DFT results

Q: What does PBEsol give for wurtz-stannite Cu2CdSiSe4?
A: The volume is 22 Å³/atom.

Task: estimate the r2SCAN result for TiW3 (space group Immm).
Answer: volume 16 Å³/atom

Measurements on Ag2In2GeSe6 (Cc) find a volume of 25.76 Å³/atom (diffraction).
Task: estimate the HSE06 result for monoclinic Ag2In2GeSe6 (space group Cc, No. 9).
Answer: volume 27 Å³/atom

Experimentally, Cu3AsS4 (Pmn21) has a volume of 18.46 Å³/atom (diffraction).
Q: What does r2SCAN give for cubic Cu3AsS4 (space group P-43m, No. 215)?
A: The volume is 23 Å³/atom.